Computed values

Crystal & Symmetry & System & Functional & Remark & Result & lab value \\
\hline
fcc In & - & - & MACE-MPA-0 (machine-learned potential) & - & shear modulus (Hill average) 3.27 GPa; Young's modulus (Hill average) 9.47 GPa; elastic constant C11 31.07 GPa; elastic constant C12 28.15 GPa; elastic constant C44 5.58 GPa & In (I4/mmm): shear modulus = 3.7 GPa, Young's modulus = 10.8 GPa (in tension) \\
ScGaTe2H2 & Pmm2, No. 25 & - & PBEsol & - & formation energy -0.4 eV per atom & - \\
MgZn2S2Se & P3m1, No. 156 & - & PBE & - & mean electron effective mass 0.17 electron masses & - \\
BaZnSe2 & P3m1, No. 156 & at p = 1 GPa & HSE06@PBE & - & calculated band gap 1.4 eV & - \\
MgCdZn4O6 & Cm, No. 8 & - & PBEsol & - & volume 13 Å³ per atom & - \\
Li5NCl2 & R-3m, No. 166 & under uniaxial strain of +0.75% in the [1-100] direction & PBEsol & - & lowest optical phonon at the zone centre (negative if imaginary) 102.9 cm⁻¹; mean electronic relative permittivity 3.725; long-wavelength refractive index (mean over directions) 1.930 & - \\
In4P2AsSb & P-4m2, No. 115 & at p = 4 GPa & PBEsol & without LO-TO splitting & highest zone-center phonon frequency 323 cm⁻¹ & - \\
pentlandite Co9S8 & - & biaxially strained by +2% in the (001) plane, cell otherwise fixed & PET-OMAD-S (machine-learned potential) & - & energy relative to the unstrained cell 10.65 meV/atom; mean in-plane stress, positive in tension 6.159 GPa & - \\
ZrTiSe2Te2 & P2/m & - & LDA & - & density of states within about 0.2 eV of the Fermi level 0.317 states/eV per atom & - \\
NaNdS2 & R-3m & - & r2SCAN0+D4 & - & net magnetic moment 0.8 μB per atom & - \\
Cd6SSe2Te3 & Cm, No. 8 & biaxial ε∥ = -1.5%, (001) plane & PBE & - & lattice constant a 16.43 Å; lattice constant b 4.441 Å; lattice constant c 10.88 Å; density 5.410 g/cm³; mean distance to the nearest neighbour 2.690 Å; shortest distance from S to its first shell of neighbours 2.585 Å & - \\
HfZrGe2O8 & C2/m, No. 12 & under uniaxial strain of +1% in the [010] direction & GW (G0W0 from PBE) & - & calculated smallest direct gap 2.893 eV & - \\
NaTl-type LiZn & - & - & LDA & without LO-TO splitting & highest zone-center phonon frequency 473 cm⁻¹ & - \\
kesterite Cu2HgSnSe4 & - & biaxial ε∥ = +1%, (001) plane & PBE & - & strain normal to the (001) plane -1.284 % & - \\
cubic BaPbO3 & Pm-3m, No. 221 & - & AM05 & - & volume 16 Å³ per atom & BaPbO3 (C2/m): volume = 15.47 Å³/atom (diffraction) \\
NbWS4 & - & 2D slab, εyy = +2%, other strain components zero, y in-plane and ⊥ shortest lattice vector & LDA & - & density of states within about 0.2 eV of the Fermi level 0.446 states/eV per atom & - \\
FePtNi2 & Pmm2 & - & LDA & - & net magnetic moment 1.2 μB per atom & - \\
ordered WS1.5Se0.5 & P3m1, No. 156 & at p = 3 GPa & PET-OMat-S+D3(BJ) (machine-learned potential) & - & volume 17 Å³ per atom & - \\
Ta2O5 & Pmm2, No. 25 & under uniaxial strain of -3.6% in the [010] direction & BLYP & - & calculated smallest direct gap 2.792 eV & unstrained Ta2O5 (Amm2): band gap = 4.0 eV (powder, diffuse reflectance) \\
GaBN2 & P-62m, No. 189 & at p = 0.5 GPa & vdW-DF & - & mean electron effective mass 0.38 electron masses & - \\
CsCl-type RuHf & - & - & PBEsol & - & bulk modulus 217 GPa & - \\
WVO4 & P2_1/c, No. 14 & biaxial ε∥ = +1.6%, (010) plane & PBE & - & net magnetic moment 0.4 μB per atom & - \\
MnMg3SeTe3 & Amm2, No. 38 & at p = 4 GPa & PBEsol & - & volume 28 Å³ per atom & - \\
fluorite-type NiSi2 & - & - & PBE & - & volume 13 Å³ per atom & volume = 13.17 Å³/atom (diffraction) \\